| Crystal | Space group | Case | measured | Functional | Mean atomic volume [Å³/atom] |
|---|---|---|---|---|---|
| Cs<sub>2</sub>I<sub>6</sub>Si | Fm-3m | - | - | r²SCAN+rVV10 | 40.7 |
| HgIn2S4 | R3m | - | HgIn2S4 (Fd-3m): volume = 22.57 Å³/atom (diffraction) | r²SCAN+rVV10 | 24.6 |
| Er3Sc | Pm-3m | - | - | r2SCAN | 29.1 |
| InPdTh | P-62m | - | - | r2SCAN | 23.3 |
| AsTeI | P21/m | - | - | r²SCAN+D4 | 33.4 |
| LaZnSn | P63/mmc | - | - | r²SCAN+rVV10 | 25.9 |
| SrS3 | P-421m | - | - | HSE06+D3 | 21.1 |
| GaMgRh<sub>2</sub> | Fm-3m | - | - | r2SCAN | 13.9 |
| Be<sub>2</sub>H<sub>2</sub>Hf | P6/mmm | - | - | rev-vdW-DF2 | 8.0 |
| SbTe<sub>2</sub> | P-3m1 | - | - | PBEsol | 30.7 |
| GePoTi | P4/nmm | - | - | r2SCAN | 23.3 |
| silver tungstate | Pmn2<sub>1</sub> | - | - | r2SCAN | 15.4 |
| Na2SrSnSe4 | Fmm2 | - | - | r²SCAN+rVV10 | 26.0 |
| Br<sub>2</sub>CdSb<sub>2</sub> | R-3m | NM calculation | - | rev-vdW-DF2 | 32.5 |
| NaAgAs2Te4 | C2/m | - | - | r²SCAN+rVV10 | 27.4 |
| Al<sub>2</sub>PdTc<sub>2</sub> | I4/mmm | - | - | PBE | 14.2 |
| Cs2KAlBr6 | Fm-3m | - | - | r²SCAN+rVV10 | 34.4 |
| melonite (nickel ditelluride) | - | - | volume = 22.94 Å³/atom (diffraction) | r²SCAN+rVV10 | 22.6 |
| LaMnO3 | R-3c | - | volume = 11.60 Å³/atom (diffraction) | r2SCAN | 12.0 |
| BiPO4 | I-42m | - | BiPO4 (P21/m): volume = 13.44 Å³/atom (diffraction) | r2SCAN | 12.8 |
| As<sub>2</sub>MoTe<sub>2</sub> | P3m1 | - | - | HSE06 | 29.0 |
| Ge<sub>3</sub>La | R-3m | - | - | r2SCAN | 22.0 |
| Nb4CuBe | P4/mcc | - | - | r2SCAN | 15.4 |
| LiCuThI6 | R3 | - | - | r²SCAN+rVV10 | 37.0 |